First-principles data

Compound, Symmetry, Case, Functional, Remark, Result, expt.
MoTaSSe3, P3m1, -, rev-vdW-DF2, -, formation energy -0.80 eV per atom, -
B2PN, -, atomically thin sheet, DFT-PBEsol, -, hole mass (harmonic mean over directions) 0.305 m_e, -
RuBiO3, R3c, (0001)-plane biaxial strain: +1.6%, DFT (LDA), -, "density of states within about 0.2 eV of the Fermi level 0.634 states/eV per atom; energy relative to the unstrained cell 7.696 meV/atom; mean in-plane stress, positive in tension 6.367 GPa", -
Ni3PdGe4, Pm, "+3% uniaxial deformation along [010], cell otherwise fixed", SevenNet-0 (machine-learned potential), -, "energy relative to the unstrained cell 5.720 meV/atom; uniaxial stress, positive in tension 4.197 GPa", -
TiTaSi4, F222, +3% uniaxial strain along [100], DFT-r2SCAN, -, lattice constant a 4.931 Å; lattice constant b 8.290 Å; lattice constant c 8.529 Å; density 6.500 g/cm³; mean distance to the nearest neighbour 2.541 Å; shortest distance from Ta to its first shell of neighbours 2.588 Å, -
Pd5Pt3Si8, Pm, strained +1.2% in shear between [001] and [010], DFT-r2SCAN, -, mean distance to the nearest neighbour 2.429 Å; shortest distance from Si to its first shell of neighbours 2.415 Å; longest distance from Si to its first shell of neighbours 2.848 Å, -
CsGaF4, I-4m2, -, DFT-PBE, -, mean electron effective mass 0.62 electron masses, -
rock-salt germanium monosulfide, Fm-3m, -, rev-vdW-DF2, -, formation energy -0.35 eV per atom, "GeS (orthorhombic, Pnma): formation enthalpy = -69 kJ/mol"
Ge7S3Se4, R3m, ordered R3m structure with 43% unlike-atom pairs, DFT-r2SCAN, doubtful: it includes the strain energy of another functional's geometry, formation energy -0.16 eV per atom, -
TaVO4, I41md, -, DFT-PBE, -, net magnetic moment 0.33 μB per atom, -
tantala, Pmm2, uniaxial strain ∥ [100]: -1.5%, DFT-PBE, -, "hole mass (harmonic mean over directions) 1.934 m_e; energy relative to the unstrained cell 4.960 meV/atom; uniaxial stress, positive in tension -7.813 GPa", -
cubic trivanadium silicide, -, cell parameters taken from V3Ge, WC, -, theoretical band gap 0.00 eV, "unstrained V3Si (Pm-3n): band gap = 0 eV (a metal, no gap)"
Pt3AlAgO8, R3m, (0001)-plane biaxial strain: -1%, DFT-PBE, doubtful, hole mass (harmonic mean over directions) 7.725 m_e, -
In2NP, P3m1, -, MACE-MPA-0 (machine-learned potential), -, lowest optical phonon at the zone centre (negative if imaginary) 62.48 cm⁻¹, -
AlB3N3As, P3m1, at 1 GPa, revPBE+D3(BJ), -, theoretical band gap 0.00 eV, -
WTaC2, P4/mmm, (100)-plane biaxial strain: +2.4%, DFT-PBE, -, volume 11.2 Å³ per atom, -